Within vdW-DF, the V-Nb compound VNb [No. 11] is found to have a theoretical VBM–CBM gap of 0.00 eV. Nd2Ni17C3 [R-3m] was studied in PBE, where its volume per atom equals 12.0 A^3/atom. Within PBE, the Sc-Fe-Al compound ScFe4Al8 [No. 139] is found to have a volume per atom of 14.2 A^3/atom. Within PET-OMAD-S (machine-learned potential), a sheet of AlN (-0.8% uniaxial strain along a shortest lattice vector) is found to have a total energy per atom referenced to zero strain of 0.945 meV per atom and an in-plane uniaxial stress (+ tensile, − compressive) of -0.869 N/m. Within PBE, the Lu-Fe-Pt compound LuFePt [No. 74] is found to have a density of 13.83 g cm⁻³, a nearest-neighbor distance averaged over all atoms of 2.704 Å, an a-axis lattice constant of 4.995 Å, a b-axis lattice constant of 5.489 Å, a unit cell dimension c of 7.463 Å and an avg. NN distance at the Lu site (16 neighbors) of 3.116 Å. Within PBEsol, PbSiGe2 [No. 46] (C2 order) is found to have a DOS within ~0.4 eV of EF of 0.156 states/eV per atom and an energy relative to the P-4m2 ordering of 10.98 meV per atom. Within PBE, Ga2S2Se [No. 44] (+2.4% biaxial strain in the (100) plane, other dimensions held) is found to have a total energy per atom referenced to zero strain of 4.378 meV per atom and a half-trace of the in-plane stress tensor (compression negative) of 1.384 GPa. Within PBE+D3(BJ), TlGaSeTe [No. 187] (+1.5% biaxial strain in the (0001) plane) is found to have an a-axis lattice constant of 4.187 Å, a unit cell dimension c of 16.20 Å, a density of 6.491 g cm⁻³, a nearest-neighbor distance averaged over all atoms of 2.662 Å, a minimum first-shell distance around Tl of 2.741 Å and a longest Tl–X distance (X = first-shell neighbor) of 2.864 Å. Within r²SCAN, MoP (molybdenum phosphide) [No. 109] is found to have a volume per atom of 14.5 A^3/atom. When MoP (P-6m2) is measured, the volume is 14.35 Å³/atom (diffraction). MoSeTe [No. 186] was studied in HSE06@PBE, where its theoretical VBM–CBM gap equals 1.05 eV. Within rigid-ion Morse (force field), ordered Mg0.4Zn0.6O [No. 44] (-0.75% biaxial strain in the (001) plane) is found to have a total energy per atom referenced to zero strain of 0.304 meV per atom and a half-trace of the in-plane stress tensor (compression negative) of -0.565 GPa. Cs4CoGe2O7 [No. 2] was studied in PBE+U, where its highest spin magnetic moment among all atomic sites equals 2.670 μB. Within PBEsol, Rb2O6IBr [Cm] is found to have a lowest optical phonon frequency at Γ (imaginary shown as negative) of 59.37 cm^-1, a mean high-frequency relative permittivity of 3.491 and a polarization-averaged long-wavelength refractive index of 1.868. Within HSE06@PBE, ordered GaSe0.875S0.125 [No. 156] is found to have a theoretical VBM–CBM gap of 1.53 eV. HfZrN2 [P-6m2] was studied in PBEsol, where its a-axis lattice constant equals 3.142 Å, its unit cell dimension c equals 5.412 Å, its density equals 10.69 g cm⁻³, its nearest-neighbor distance averaged over all atoms equals 2.256 Å, its minimum first-shell distance around N equals 2.250 Å and its longest N–X distance (X = first-shell neighbor) equals 2.276 Å. GaBSb2 [R3m] (on the lattice of InBSb2) was studied in SCAN (remark: doubtful), where its DOS within ~0.2 eV of EF equals 0.068 states/eV per atom. FePtNi [P3m1] (-2% biaxial strain in the (0001) plane) was studied in r²SCAN, where its DOS within ~0.2 eV of EF equals 0.724 states/eV per atom, its ⟨vF⟩ equals 4.641 10⁵ m/s, its spin polarisation of the electronic states near the Fermi level equals -59.41 % and its highest spin magnetic moment among all atomic sites equals 3.008 μB. Within MACE-MPA-0 (machine-learned potential), PbHgSe2 [R-3m] (at 1 GPa) is found to have a volume per atom of 26.4 A^3/atom. PbCdSSe [No. 156] was studied in PBE+D3(BJ), where its density equals 6.224 g cm⁻³, its nearest-neighbor distance averaged over all atoms equals 2.668 Å, its a-axis lattice constant equals 4.140 Å, its unit cell dimension c equals 15.48 Å and its average distance from the Cd site to its first coordination shell equals 2.527 Å. Within PBE, Ta2AsP [Imm2] (-0.5% biaxial strain in the (001) plane) is found to have an a-axis lattice constant of 3.363 Å, a b-axis lattice constant of 3.403 Å, a unit cell dimension c of 11.65 Å, a density of 11.65 g cm⁻³, a nearest-neighbor distance averaged over all atoms of 2.555 Å and a minimum first-shell distance around P of 2.528 Å. Within PBEsol, rutile MnF2 is found to have a highest spin magnetic moment among all atomic sites of 4.416 μB. In the lab, MnF2 (P42/mnm) shows an ordered moment of 5 μB (rutile, for Mn). YLuO3 [P3m1] (-3% biaxial strain in the (0001) plane) was studied in PBE, where its a-axis lattice constant equals 3.528 Å, its unit cell dimension c equals 6.060 Å, its density equals 7.926 g cm⁻³, its nearest-neighbor distance averaged over all atoms equals 2.217 Å, its minimum first-shell distance around Lu equals 2.126 Å and its longest Lu–X distance (X = first-shell neighbor) equals 2.344 Å. Within PET-OMAD-S (machine-learned potential), the Sr-Au compound SrAu2 [No. 191] (-0.5% biaxial strain in the (0001) plane) is found to have a total energy per atom referenced to zero strain of 0.586 meV per atom and a half-trace of the in-plane stress tensor (compression negative) of -0.776 GPa. Within SevenNet-l3i5 (machine-learned potential), LuTiSeO6 [No. 149] is found to have a volume per atom of 11.9 A^3/atom. YSi2TaO8 [No. 119] was studied in PBE, where its hole eff. mass (directional harmonic avg.) equals 2.529 m0, its Voigt–Reuss–Hill shear modulus equals 94.59 GPa, its VRH Young's modulus equals 245.1 GPa, its elastic constant C11 equals 372.9 GPa and its elastic constant C12 equals 53.06 GPa. Within PBE, LuFe10Si2 (lutetium iron silicide) [No. 71] is found to have a volume per atom of 12.4 A^3/atom. HgZn4S3Se2 [No. 8] (-2% biaxial strain in the (0001) plane) was studied in PBEsol (remark: doubtful: the gap is so narrow that the bands may be crossed or inverted), where its theoretical VBM–CBM gap equals 0.09 eV. InAlO3 (indium aluminum oxide) [No. 167] was studied in PBE, where its volume per atom equals 10.3 A^3/atom. Zn2GaAl3O8 (zinc gallium aluminum oxide) [No. 8] was studied in SevenNet-l3i5 (machine-learned potential), where its volume per atom equals 10.3 A^3/atom. Within PBEsol, CdZnSSe [No. 160] (+0.5% biaxial strain in the (0001) plane) is found to have a total energy per atom referenced to zero strain of 0.364 meV per atom and a half-trace of the in-plane stress tensor (compression negative) of 0.499 GPa. Within optB88-vdW, MnFeCoIn [F-43m] is found to have a volume per atom of 13.5 A^3/atom. Within PBEsol, InGa2AlO6 (indium gallium aluminum oxide) [No. 146] (-1% uniaxial strain along [0001]) is found to have a theoretical VBM–CBM gap of 2.41 eV.